C24H20ClNO2S2 (P-1): calculated and measured properties

Volume: calculated: rVV10 10.49 Å³/atom | lab: 10.91 Å³/atom (150 K, diffraction)